{"formula": "quartz (silicon(IV) oxide)", "sg": "P3121", "case": "[0001] axis strained uniaxially by +1%", "xc": "GGA-PBEsol", "E(ε) − E(0) [meV per atom]": 0.273, "axial stress under uniaxial loading (tensile positive) [GPa]": 0.908}
{"formula": "TaWCo6", "sg": "P-6m2", "case": "[11-20] axis strained uniaxially by +1.2%", "xc": "GGA-PBEsol", "c lattice constant [angstrom]": 4.068, "crystallographic density D_x [g/cm^3]": 13.02, "mean distance to the closest neighbouring atom [angstrom]": 2.462, "smallest first-neighbour distance of cobalt [angstrom]": 2.411, "distance from cobalt to the furthest atom in its first coordination sphere [angstrom]": 2.715, "average transverse strain [%]": -0.324}
{"formula": "CeO", "sg": "Fm-3m", "case": "-1.5% biaxial strain in the (111) plane", "xc": "SevenNet-0 (machine-learned potential)", "E(ε) − E(0) [meV per atom]": 4.218, "average in-plane normal stress (+ tensile, − compressive) [GPa]": -2.866}
{"formula": "dipraseodymium trioxide", "sg": "P-3m1", "case": "[0001] axis strained uniaxially by +0.5%", "expt.": "unstrained Pr2O3 (P-3m1): band gap 3.9 eV (single crystal, optical absorption edge)", "xc": "GGA-PBEsol", "theoretical E_g [eV]": 0.00}
{"formula": "In4P3Cl3", "sg": "Cm", "xc": "GGA-PBEsol", "mean density of states in a window of roughly ±0.2 eV centred on E_F [states/eV per atom]": 0.146}
{"formula": "vanadium oxymonochloride", "sg": "Pmmn", "case": "-2.4% biaxial (001) strain at constant perpendicular cell length", "expt.": "VOCl (Pmmn): ordered moment 1.3 μB (for V, roughly, at 2 K, by neutron diffraction, on a powder)", "xc": "LAK", "largest local spin magnetic moment μ_spin [Bohr magnetons]": 1.860}
{"formula": "Ba2HfPbO6", "sg": "P4/mmm", "xc": "GGA-PBE", "volume per atom [Å³ per atom]": 15.6}
{"formula": "ordered Ge0.75Si0.25", "sg": "P-3m1", "case": "+2% biaxial strain parallel to (11-20)", "xc": "PET-OMAD-S (machine-learned potential)", "E(ε) − E(0) [meV per atom]": 8.417, "average in-plane normal stress (+ tensile, − compressive) [GPa]": 2.955}
{"formula": "Ge2SiC", "sg": "P3m1", "case": "+1.5% biaxial strain in the (0001) plane", "xc": "GGA-PBE", "remark": "doubtful", "mean density of states in a window of roughly ±0.2 eV centred on E_F [states/eV per atom]": 0.119}
{"formula": "In3AlN4", "sg": "Pm", "case": "-2% uniaxial strain along [100]", "xc": "GGA-PBEsol", "m_h* (harmonic average over directions) [m₀]": 0.205, "E(ε) − E(0) [meV per atom]": 3.746, "axial stress under uniaxial loading (tensile positive) [GPa]": -4.079}
{"formula": "ZrSeS", "case": "sheet", "xc": "HSE06@PBE", "theoretical E_g [eV]": 1.75}
{"formula": "ordered Sn0.25Ge0.5Si0.25O2", "sg": "C2/m", "case": "-1% biaxial strain parallel to (001)", "xc": "MS2", "theoretical lowest direct bandgap [eV]": 2.365}
{"formula": "RbNaCO3", "sg": "P3m1", "case": "-1% uniaxial strain along [0001]", "xc": "r²SCAN+D4", "theoretical lowest direct bandgap [eV]": 3.539}
{"formula": "Cu2CoSiTe4", "sg": "I-42m", "xc": "PET-OMat-S (machine-learned potential)", "remark": "not the ground state", "formation energy from the elements [eV atom⁻¹]": -0.02}
{"formula": "Ba3VRu2O9", "sg": "P63/mmc", "xc": "PBE+U", "volume per atom [Å³ per atom]": 13.5}
{"formula": "ordered Ba0.5Sr0.5Hf0.5Ti0.5O3", "sg": "Pmmm", "case": "[001] axis strained uniaxially by -1%", "xc": "PBE0+D3(BJ)", "theoretical lowest direct bandgap [eV]": 4.777}